DFT results

Crystal; Space group; Case; experiment; Functional; Remark; Result
trigonal Zn6SeS2Te3; P31m, #157; -; -; SevenNet-0 (machine-learned potential); -; ΔEf -0.58 eV per atom
In2SeS; -; nanosheet, biaxial in-plane strain ε = +2.4%; -; PBE; -; "strain energy 7.922 meV per atom; mean normal membrane stress (tension positive) 1.483 N/m"
monoclinic Ni2NbAsO7; Cm, #8; -; -; PBE+U; -; magnetization M 0.00 Bohr magnetons per atom
HfZrO4; Pmmn; -1% uniaxial strain along [100]; -; LDA; -; effective mass of electrons 0.85 mₑ
trigonal Gd2O2Se; P-3m1, #164; -; volume 17.81 Å³/atom (diffraction); PBEsol; -; average volume per atom 17.5 A^3/atom
monoclinic Pd3Fe; C2/m, #12; -; Pd3Fe (atomically ordered cubic (Cu3Au type), Pm-3m): bulk modulus 183 GPa (high-pressure powder neutron diffraction); EAM (force field); -; B0 195 GPa
half-Heusler ZrCoSb; F-43m, #216; -; -; PBEsol; -; average volume per atom 18.2 A^3/atom
tetragonal W2MoGe3Si3; I4mm, #107; -; -; PET-MAD-S 1.6 (machine-learned potential); -; "modulus of rigidity (Hill average) 157.5 GPa; Hill Young's modulus EH 367.2 GPa; elastic stiffness constant C11 343.0 GPa; elastic stiffness constant C12 109.8 GPa; elastic stiffness constant C13 80.54 GPa; elastic stiffness constant C33 422.7 GPa"
tetragonal CdSnS2; P4mm, #99; -; -; rev-vdW-DF2; doubtful; near-Fermi-level density of states (DOS, window half-width ≈ 0.2 eV) 0.130 states/eV per atom
Ba3SrTa2O9; P63/mmc; -0.8% biaxial strain in the (10-10) plane; -; r²SCAN; -; effective mass of electrons 1.36 mₑ
monoclinic W3MoSe5Te3; Pm, #6; -; -; PBE+D3(BJ); -; average volume per atom 21.4 A^3/atom
monoclinic TaSnSe4; P2/m, #10; -; -; rev-vdW-DF2; -; near-Fermi-level density of states (DOS, window half-width ≈ 0.2 eV) 0.440 states/eV per atom
MnFePb4; I422; -; -; MACE-MPA-0 (machine-learned potential); -; softest optical mode frequency at q = 0 (negative if unstable) -53.47 cm-1
MoSe2; -; nanosheet, lattice parameters set to MoS2 values; -; PBEsol; -; softest optical mode frequency at q = 0 (negative if unstable) 170.3 cm-1
monoclinic PbGe2SiS5; Cm, #8; -; -; GLLB-SC; doubtful; hole effective mass mh* harmonically averaged over directions 0.607 mₑ
TaNbAl6; C2/m; -; -; LDA; -; ΔEf -0.38 eV per atom
monoclinic Ni2TeCS2; P21, #4; -; -; PET-OMat-S (machine-learned potential); without LO-TO splitting; ω_max(Γ) 769 cm-1
hexagonal WNbS2Te2; P-6m2, #187; -; -; PBE+D3(BJ); -; ΔEf -0.60 eV per atom
orthorhombic perovskite BaTiO3; -; biaxial ε∥ = -1.6%, (001) plane; unstrained BaTiO3 (tetragonal, P4mm): band gap 3.2 eV; HSE06; -; calculated energy band gap 3.54 eV
tetragonal MgHg4Se2Te3; I-4m2, #119; -; -; PET-MAD-S 1.6 (machine-learned potential); -; "modulus of rigidity (Hill average) 13.06 GPa; Hill Young's modulus EH 35.46 GPa; elastic stiffness constant C11 63.68 GPa; elastic stiffness constant C12 25.15 GPa; elastic stiffness constant C13 36.76 GPa; elastic stiffness constant C33 49.82 GPa"
rock-salt PbSe; Fm-3m; -; volume 28.71 Å³/atom (diffraction); WC; -; average volume per atom 28.3 A^3/atom
cubic Ti3Zn; Pm-3m, #221; -; -; PBE; -; B0 110 GPa
PdAl2; Fm-3m; -; -; PBEsol; -; "near-Fermi-level density of states (DOS, window half-width ≈ 0.2 eV) 0.380 states/eV per atom; mean carrier speed at the Fermi energy 10.70 10⁵ m/s"
β-HgS; F-43m, #216; -; HgS (phase not stated): bulk modulus 68.6 GPa; revPBE; -; B0 45 GPa
In2TeSe; -; nanosheet; -; PBE0@PBE; -; calculated energy band gap 2.44 eV
monoclinic Rb6ClBr5; C2/m, #12; -; -; SevenNet-l3i5 (machine-learned potential); -; softest optical mode frequency at q = 0 (negative if unstable) 24.72 cm-1
NbAl; P-6m2; -; -; r²SCAN; without LO-TO splitting; ω_max(Γ) 342 cm-1
tetragonal Sr2PbTiO6; I4/m, #87; -; -; PBE; -; softest optical mode frequency at q = 0 (negative if unstable) -86.92 cm-1
zinc-blende MnSe; F-43m, #216; -; -; HSE06; not the ground state; max. atomic spin moment ms 4.534 μB
wurtzite AlN; P63mc; -2.4% uniaxial strain along [11-20]; -; PBEsol; -; "hole effective mass mh* harmonically averaged over directions 0.725 mₑ; strain energy 6.332 meV per atom; longitudinal stress in uniaxial tension (+) or compression (−) -8.099 GPa"
hexagonal ZrN; P-6m2, #187; -; ZrN (Fm-3m): formation enthalpy -1.89 eV/atom (298 K); PET-OMat-S (machine-learned potential); -; ΔEf -1.43 eV per atom
orthorhombic Ga2AlN3; Cmc21, #36; biaxial ε∥ = -1.6%, (001) plane; -; PBEsol; -; "maximum first-shell Al–neighbour separation r_max 1.892 Å; εzz (z normal to the (001) plane) 0.798 %"